Calculations on GaMn$_{2}$VO$_{6}$ (R3) (under biaxial strain of +1.6% in the (0001) plane) with r²SCAN yield an atomic volume of 10.3 Å^3/atom.
With PBEsol, we obtain for CuRuSi2 (P4/mmm) an atomic volume of 12.6 Å^3/atom.
Calculations on GdPd2Si2 (I4/mmm) (-4.5% uniaxial strain along [001]) with CHGNet 0.3.0 (machine-learned potential) yield an atomic volume of 17.4 Å^3/atom.
Calculations on Ta2Sn2S7Se (P3m1) (at 2 GPa) with r2SCAN+D3(BJ) yield an atomic volume of 20.5 Å^3/atom.
Calculations on C$_{16}$H$_{8}$F$_{4}$I$_{2}$N$_{2}$O$_{2}$ (P$\bar{1}$) with HSE06+D3 yield an atomic volume of 12.9 Å^3/atom. Experimentally, it has a volume of 12.67 Å³/atom (90 K, diffraction).
With PBEsol, we obtain for GaMnCu$_{2}$Se$_{4}$ (I$\bar{4}$2m) an atomic volume of 21.3 Å^3/atom.
With PET-OMat-S (machine-learned potential), we obtain for Sn$_{4}$Cu$_{4}$Pt$_{3}$NiSc$_{4}$ (P$\bar{4}$3m) (under biaxial strain of +3% in the (001) plane) an atomic volume of 17.1 Å^3/atom.
With MACE-MPA-0 (machine-learned potential), we obtain for iridium disulfide (P4$_{2}$/mnm) an atomic volume of 17.7 Å^3/atom. Experimentally, IrS2 (Pnma) has a volume of 16.54 Å³/atom (diffraction).
With r²SCAN, we obtain for AlCrF$_{6}$ (P4/mmm) (ordered P4/mmm structure with 67% unlike-atom pairs) an atomic volume of 12.7 Å^3/atom.
With r2SCAN+rVV10, we obtain for NiZrSi$_{3}$ (Cmmm) an atomic volume of 14.9 Å^3/atom.
With rVV10, we obtain for V5CuFe4 (P4/mmm) an atomic volume of 12.2 Å^3/atom.
Calculations on PdSr$_{3}$Ca (I4mm) with AM05 yield an atomic volume of 42.3 Å^3/atom.
With PBEsol, we obtain for Zn$_{4}$IrMn (C2/m) (uniaxial [100] strain of +0.5%) an atomic volume of 13.4 Å^3/atom.
With PBEsol, we obtain for Cd$_{5}$Ru$_{6}$P (Immm) an atomic volume of 15.6 Å^3/atom.
With r²SCAN, we obtain for Ti$_{2}$WV$_{3}$C$_{6}$ (P$\bar{3}$m1) an atomic volume of 9.5 Å^3/atom.
Calculations on Nb$_{2}$WS$_{6}$ (P$\bar{6}$m2) (under 0.5 GPa pressure) with rev-vdW-DF2 yield an atomic volume of 19.0 Å^3/atom.
With PET-OMat-S (machine-learned potential), we obtain for Cu$_{5}$Ag$_{2}$ (I4/mmm) an atomic volume of 13.5 Å^3/atom.
With PBEsol, we obtain for HfSb (R3m) an atomic volume of 23.6 Å^3/atom.
Calculations on defect pyrochlore lead metastannate with LDA yield an atomic volume of 14.6 Å^3/atom. In experiments on PbSnO3 (Fd-3m), the volume is 15.39 Å³/atom (diffraction).
Calculations on Zn$_{4}$ScAs$_{2}$ (P4$_{2}$/mnm) with optPBE-vdW yield an atomic volume of 19.0 Å^3/atom.
Calculations on In$_{3}$ZnCo$_{4}$ (P4/mmm) with PBEsol yield an atomic volume of 13.7 Å^3/atom.
Calculations on Ca3N2 (C2/m) with MACE-MPA-0 (machine-learned potential) yield an atomic volume of 17.4 Å^3/atom.
Calculations on SnPbMg2Se2Te2 (P3m1) (-2% biaxial strain in the (0001) plane) with PBEsol yield an atomic volume of 30.0 Å^3/atom.
With r²SCAN, we obtain for RbAgC2 (P4/mmm) an atomic volume of 26.8 Å^3/atom.
Calculations on A15 IrCr$_{3}$ (under 15 GPa pressure) with MS2 yield an atomic volume of 11.5 Å^3/atom. In the lab, IrCr3 (Pm-3n) at ambient pressure shows a volume of 12.85 Å³/atom (diffraction).
With AM05, we obtain for CuGaBr4 (I-4) an atomic volume of 30.9 Å^3/atom.
With MS0, we obtain for AgCl$_{3}$ (R$\bar{3}$m) an atomic volume of 27.0 Å^3/atom.
With PBEsol, we obtain for cobalt (Fm$\bar{3}$m) an atomic volume of 10.4 Å^3/atom. Measurements on Co (Fm-3m) find a volume of 11.13 Å³/atom (291 K, diffraction).
With PBEsol, we obtain for Ni$_{4}$Hg$_{3}$Si (P4/mmm) (under 9 GPa pressure) an atomic volume of 13.2 Å^3/atom.
With MACE-MPA-0 (machine-learned potential), we obtain for RuSi$_{2}$ (Immm) (remark: doubtful: it relaxed to a cell whose proportions differ from the given one's by over 8%) an atomic volume of 14.1 Å^3/atom.
With LDA, we obtain for β-zirconium nitride bromide an atomic volume of 17.9 Å^3/atom. Experiment gives ZrNBr (Pmmn) a volume of 21.37 Å³/atom (diffraction).
With HSE06, we obtain for trinickel tetraselenide (Fd$\bar{3}$m) an atomic volume of 17.2 Å^3/atom. In the lab, Ni3Se4 (C2/m) shows a volume of 16.79 Å³/atom (diffraction).